DFT results

- Al20LaTi2 (Fd-3m, no. 227): B3LYP volume 17.8 Å³/atom; vs measured: volume 17.52 Å³/atom (298 K, diffraction)
- Bi2CdS4 (C2/m, no. 12): vdW-DF2 volume 27.8 Å³/atom
- Ca4LaO(BO3)3 (Cm): RPBE energy of formation -2.83 eV/atom
- RbSb (P212121, no. 19): r2SCANh computed band gap 1.24 eV; vs measured: band gap 0.88 eV
- γ′-Ni3Al (Pm-3m): RPBE elastic constant C33 229 GPa, elastic constant C44 124 GPa, elastic constant C66 124 GPa; vs measured: C44 125.1 GPa (single crystal, 300 K)
- B20 GeRu: HSE06+D3 lattice constant a 4.766 Å; vs measured: a = 4.846 Å (FeSi type, x-ray diffraction)
- In4P6S18 (P21/c, no. 14): r2SCAN+rVV10 cohesive energy 3.61 eV per atom
- scheelite-type MoO4Sr (I41/a, no. 88), on the r2SCAN structure: QSGW computed least direct gap 7.34 eV
- spinel CoCr2O4 (Fd-3m, no. 227): DFT-PBEsol lattice constant a 8.217 Å; vs measured: a = 8.32 Å (spinel)
- L12 Cu3Au (Pm-3m): r2SCAN+rVV10 lattice constant a 3.717 Å; vs measured: a = 3.743 Å (quoted from Okamoto et al.)
- C2CaK2O6 (R-3m, no. 166): rVV10 volume 13.7 Å³/atom; vs measured: volume 13.83 Å³/atom (diffraction)
- B2 LuPd: DFT (LDA) volume 18.8 Å³/atom; vs measured: volume 20.04 Å³/atom (diffraction)
- O4VY (I41/amd, no. 141): DFT-PBEsol electronic permittivity 4.30
- alpha-Fe: DFT-PBEsol elastic constant C33 329 GPa, elastic constant C44 134 GPa, elastic constant C66 134 GPa; vs measured: C44 118 GPa (cubic, single crystal, 298 K, adiabatic)
- Ge3Ru2 (P-4c2, no. 116): vdW-DF3-opt2 energy of formation -0.32 eV/atom
- O3-LiO2V: r2SCAN+D3 volume 8.6 Å³/atom
- KEuGeS4 (P21): RPBE (remark: without LO-TO splitting) top optical phonon 377 cm-1
- O18Se5Sr2V3 (Pnma, no. 62): HSE06+D3 energy of formation -1.79 eV/atom
- AlB2-type B2Cr (P6/mmm, no. 191): PBE0 net moment 0.77 μB/atom
- hexagonal B2Hf: r2SCAN0 elastic constant C33 490 GPa, elastic constant C44 290 GPa, elastic constant C66 302 GPa
- zinc-blende GaSb (F-43m, no. 216): r2SCANh computed least direct gap 0.90 eV; vs measured: band gap 0.67 eV (298 K)
- cubic Hf3N4 (I-43d, no. 220): DFT (r2SCAN) volume 10.8 Å³/atom; vs measured: volume 10.75 Å³/atom (diffraction)
- hexagonal Mn5Si3: LAK spin moment of Mn 3.43 μB; vs measured: ordered moment 2.3 μB (for Mn, the largest of the sites' moments)
- thiospinel CuRh2S4: DFT-PBE energy of formation -0.46 eV/atom